Computed values

TaKF6 (#216) by r2SCAN+rVV10 → volume 17.7 Å³ per atom
Cu2RaSi2 (#139) by r2SCAN meta-GGA → volume 21.5 Å³ per atom
Rb3As7 (#148) by r2SCAN+rVV10 → volume 33.2 Å³ per atom [experiment: Rb3As7 (P21/c): volume 33.38 Å³/atom (diffraction)]
CuLa2RbS6 (#15) by r2SCAN+rVV10 → volume 25.1 Å³ per atom
La2CSe (#166) by DFT (PBE) → volume 24.8 Å³ per atom
W3Zn2K2O12 (#5) by r2SCAN meta-GGA → volume 19.6 Å³ per atom
V2BiNa3O8 (#147) by r2SCAN meta-GGA → volume 14.9 Å³ per atom
CsCu3Se2 (P-3m1) by DFT (PBE) → volume 31.0 Å³ per atom